Simulation summary

Q: What does r2SCAN+rVV10 give for monoclinic TlHI2 in C2/c, #15?
A: The lowest Γ-point phonon frequency excluding acoustic modes (imaginary reported as negative) is -30.57 cm^-1.

Task: estimate the PBEsol result for tetragonal HfRhCuSi2 in I-4m2, #119.
Answer: volume 14.3 Å³ per atom

Task: estimate the PBEsol result for Ba3NAs in P63/mmc.
Answer: computed energy gap 0.71 eV

Q: What does PBEsol give for monoclinic NaAlSe2 in C2, #5 (uniaxial strain ∥ [010]: -2.4%)?
A: The total (electronic + ionic) dielectric constant is 4.8.

Task: estimate the r²SCAN result for monoclinic Sr2Nb2O7 in C2/m, #12.
Answer: average of the 6 shortest interatomic distances from the Sr site 2.489 Å

When Ga2Se3 (Cc) is measured, the volume is 24.56 Å³/atom (diffraction).
Task: estimate the rev-vdW-DF2 result for orthorhombic Ga2Se3 in Pnma, #62.
Answer: volume 26.6 Å³ per atom

Task: estimate the LDA result for rhombohedral ScBiSbInO6 in R3, #146 (at 2 GPa).
Answer: volume 13.4 Å³ per atom

Q: What does PBEsol give for tetragonal Rh2Au3 in I4/mmm, #139?
A: The bulk elastic modulus is 208 GPa.

Task: estimate the HSE06 result for tetragonal ScZrRuCo in P4mm, #99 (+2.4% (100) biaxial strain).
Answer: density of states N(E) averaged over approximately EF ± 0.2 eV 0.229 states/eV per atom, avg. Fermi velocity vF 5.751 10⁵ m/s, total energy per atom referenced to zero strain 14.76 meV atom⁻¹ and average in-plane stress (σxx + σyy)/2 (tensile > 0) 7.155 GPa

Task: estimate the r²SCAN result for orthorhombic BaS3 in Aea2, #41 (uniaxial strain ∥ [010]: +1.2%) (remark: without LO-TO splitting).
Answer: maximum zone-center phonon frequency (no LO-TO splitting) 477 cm^-1

Task: estimate the r2SCAN+D3(BJ) result for Sr2Ca4TeSe2S3 in C2 (remark: doubtful: it includes the strain energy of another functional's geometry).
Answer: E_mix (ref. Sr2Ca4TeSe5 and Sr2Ca4TeS5, both C2) 5.663 meV atom⁻¹

Q: What does PET-OMAD-S (machine-learned potential) give for SrInAlGe2 in P3m1?
A: The single-crystal elastic constant C44 is 19.93 GPa, the isotropic Poisson ratio (VRH) is 0.284, the aggregate compressional wave velocity VP is 4.051 km/s, the polycrystalline transverse sound velocity is 2.224 km/s and the elastic Debye temperature θD is 254.4 K.

Q: What does PET-OMat-S (machine-learned potential) give for tetragonal ordered Mg0.8Zn0.2O in I4/mmm, #139 (at 6 GPa)?
A: The mean κ_lat (T = 300 K) is 20.65 W/m·K, the phonon thermal conductivity κph in the plane normal to c at 300 K is 23.50 W/m·K and the average κL at 300 K (isotopically pure) is 21.68 W/m·K.

Q: What does GFN1-xTB (tight binding) give for SnSi2 in I-4m2 (+2% biaxial strain in the (001) plane)?
A: The volume is 25.6 Å³ per atom.

Task: estimate the MACE-MPA-0 (machine-learned potential) result for tetragonal MgSc2Ni in P4/mmm, #123.
Answer: bulk elastic modulus 60 GPa

Q: What does PBEsol give for Ir2ZnGa in P4/mmm?
A: The lowest Γ-point phonon frequency excluding acoustic modes (imaginary reported as negative) is 97.02 cm^-1, the phonon contribution to the basal-plane electrical resistivity at 300 K is 3.038 uOhm cm, the 300 K lattice-scattering resistivity along c is 3.284 uOhm cm, the λe-ph is 0.122 and the electronic MFP λe (T = 300 K) is 36.79 nm.

Task: estimate the r2SCAN+rVV10 result for GeSi10C in P3m1 (+0.75% biaxial strain in the (11-20) plane).
Answer: total energy per atom referenced to zero strain 1.299 meV atom⁻¹ and average in-plane stress (σxx + σyy)/2 (tensile > 0) 1.582 GPa

Q: What does PBEsol give for rhombohedral MnCdSe2 in R-3m, #166 (at the lattice parameters of MnHgSe2)?
A: The mean NN distance is 2.660 Å and the average of the 12 shortest interatomic distances from the Cd site is 3.440 Å.

Q: What does rev-vdW-DF2 give for Re3Se4Te2 in P-3m1?
A: The density of states N(E) averaged over approximately EF ± 0.2 eV is 0.761 states/eV per atom.

Q: What does r2SCAN+SOC give for MgAg2Zn3 in P6/mmm (on the lattice of MgPd2Zn3)?
A: The computed energy gap is 0.00 eV.

Q: What does HSE12s give for hexagonal HfTe in P-6m2, #187 (at 8 GPa)?
A: The computed energy gap is 0.00 eV.

Q: What does PET-MAD-S 1.6 (machine-learned potential) give for Hf2N2S in Immm?
A: The energy difference ΔE with respect to the P63/mmc phase is 44.99 meV atom⁻¹.

Task: estimate the DD-r2SCANH result for Mg2Ga3AlO8 in R3m (-2.25% biaxial strain in the (0001) plane, other dimensions held).
Answer: computed energy gap 7.02 eV

Q: What does r2SCAN+D3(BJ) give for monoclinic GaBr2 in C2/m, #12?
A: The computed energy gap is 2.81 eV.